the Hubbard-I limit (on PBEsol, with multiplets scaled to measurement) predicts that EuCN2 (europium carbodiimide) (space group Pnma) has a f ion's valence in the Hubbard-I limit of 2.
the Hubbard-I limit (on PBEsol, with multiplets scaled to measurement) predicts that BaNdO(BO3) (space group P-6m2) has a f ion's valence in the Hubbard-I limit of 3 and an energy to bring an electron from the filled bands into the f shell, in the Hubbard-I limit of 5.0 eV.
the Hubbard-I limit (on PBEsol, with multiplets scaled to measurement) gives TlNdS2 (space group Fd-3m) a f ion's valence in the Hubbard-I limit of 3 and an energy to bring an electron from the filled bands into the f shell, in the Hubbard-I limit of 3.2 eV.
the Hubbard-I limit (on PBEsol, with multiplets scaled to measurement) predicts that Nd3HfSb5 (space group P63/mcm) has a f ion's valence in the Hubbard-I limit of 3 and an energy to bring an electron from the filled bands into the f shell, in the Hubbard-I limit of 2.1 eV.
the Hubbard-I limit (on PBEsol, with multiplets scaled to measurement) predicts that Yb3AlC (space group Pm-3m) has a f ion's valence in the Hubbard-I limit of 3 and an energy to bring an electron from the filled bands into the f shell, in the Hubbard-I limit of 1.0 eV.
the Hubbard-I limit (on PBEsol, with multiplets scaled to measurement) predicts that CaEuSnCl6 (space group P3m1) has a f ion's valence in the Hubbard-I limit of 2.
the Hubbard-I limit (on PBEsol, with multiplets scaled to measurement) predicts that PrPt4B (space group P6/mmm) has a f ion's valence in the Hubbard-I limit of 3 and an energy to bring an electron from the filled bands into the f shell, in the Hubbard-I limit of 2.7 eV.
the Hubbard-I limit (on PBEsol, with multiplets scaled as the lanthanides' are) predicts that Ba2NpS6 (space group I-4m2) has a f ion's valence in the Hubbard-I limit of 4 and an energy to bring an electron from the filled bands into the f shell, in the Hubbard-I limit of 0.3 eV.